Computed values

Task: estimate the r2SCAN+rVV10 result for SiS2-type beryllium iodide.
Answer: electron m* (∥ a) 0.69 mₑ, conduction-band effective mass along b 0.84 mₑ and c-axis electron effective mass 1.4 mₑ

Task: estimate the r²SCAN result for CaLa₂Au₃ (No. 65).
Answer: Drude plasma frequency 4.62 eV, RMS Fermi velocity 5.38 ×10⁵ m/s, ρλ 13.2 ×10⁻¹⁶ Ω m², smallest principal plasma frequency 3.91 eV, largest principal value of ω_p 5.08 eV and resistivity–mean free path product along the best axis 11.6 ×10⁻¹⁶ Ω m²

Q: What does r2SCAN+rVV10 give for TaOBr₂Cl (No. 12)?
A: The per-atom electron population of the occupied Ta(5d) states is 2.7, the VBM-referenced center of mass of the occupied Ta 5d partial DOS is -3.32 eV, the per-atom electron population of the occupied O(2p) states is 4.8, the VBM-referenced center of mass of the occupied O 2p partial DOS is -3.14 eV, the per-atom electron population of the occupied Br(4p) states is 5.2 and the VBM-referenced center of mass of the occupied Br 4p partial DOS is -1.55 eV.

Task: estimate the r²SCAN result for MgFe₆Ge₄ (No. 166).
Answer: Drude plasma frequency 1.93 eV, RMS Fermi velocity 2.38 ×10⁵ m/s, ρλ 37.1 ×10⁻¹⁶ Ω m², smallest principal plasma frequency 1.11 eV, largest principal value of ω_p 2.23 eV and resistivity–mean free path product along the best axis 30.1 ×10⁻¹⁶ Ω m²

Q: What does r²SCAN give for Ag₅SnSe₆ (No. 12)?
A: The ε_2^inter(3 eV) is 5.6 and the ε_2^inter(5 eV) is 11.

Task: estimate the r²SCAN result for Sc₄AgAu₂Zn (No. 166).
Answer: distance between the nearest scandium and gold atoms 2.87 Å, distance between the nearest scandium and zinc atoms 2.90 Å and distance between the nearest scandium and silver atoms 2.93 Å

Q: What does r²SCAN give for Nd₂Mn₃Cu₉P₇ (No. 174) (remark: 4f moments left out)?
A: The log-log slope of magnetic moment versus volume is 0.43 and the incompressibility K is 116 GPa.

Task: estimate the r²SCAN result for GaAl₁₁ (No. 191).
Answer: calculated band gap E_g 0.00 eV

Q: What does r²SCAN give for AgPdF4 (I4/mcm)?
A: The worst-axis ρ_0λ is 93.2 ×10⁻¹⁶ Ω m² and the charge-current spin polarization P_j is -99 %.

Q: What does r²SCAN give for Cs₅Au₄At (No. 87)?
A: The average QTAIM charge of Cs is 0.79 e, the average QTAIM charge of Au is -0.80 e and the average QTAIM charge of At is -0.78 e.

Task: estimate the r²SCAN result for BaCu4SeS2 (P4/mmm).
Answer: Cu quadrupolar coupling magnitude 9.87 MHz, highest-frequency Cu NQR line 5.66 MHz, V_zz(Se) 11.3 ×10²¹ V/m², asymmetry parameter of the electric field gradient at Se 0.00, V_zz(S) -1.44 ×10²¹ V/m² and asymmetry parameter of the electric field gradient at S 0.00

Task: estimate the r2SCAN+U result for Cu₃Mn(PO₄)₄ (No. 6).
Answer: V_zz(Mn) 1.29 ×10²¹ V/m², asymmetry parameter of the electric field gradient at Mn 0.33, Mn quadrupolar coupling magnitude 10.3 MHz and highest-frequency Mn NQR line 3.02 MHz

Q: What does r2SCAN+rVV10 give for MgTe (Pm-3n)?
A: The mean atomic volume is 41.5 A^3/atom.
As measured, MgTe (P63mc) has a volume of 33.00 Å³/atom (diffraction).

Task: estimate the r²SCAN result for Fr₂RuF₆ (No. 164).
Answer: hole effective mass in the ab plane 33 mₑ

Q: What does r2SCAN+U give for NdMnO3 (Pnma)?
A: The V_zz(Mn) is -0.73 ×10²¹ V/m², the asymmetry parameter of the electric field gradient at Mn is 0.13, the Mn quadrupolar coupling magnitude is 5.81 MHz and the highest-frequency Mn NQR line is 1.74 MHz.

Q: What does r2SCAN+rVV10 shifted to the HSE06 gap give for RbInCl₂F₂ (No. 123)?
A: The direct-transition absorption onset at α = 1 × 10⁴ cm⁻¹ is 5.44 eV, the calculated blueshift of the absorption onset from the bandgap is 0.55 eV, the direct-transition absorption onset at α = 10 × 10⁴ cm⁻¹ is 6.18 eV, the direct-transition absorption coefficient α(589 nm) is 0.00 per μm and the ideal solar cell efficiency for a 0.5 μm thick absorber with direct absorption only is 0.0 %.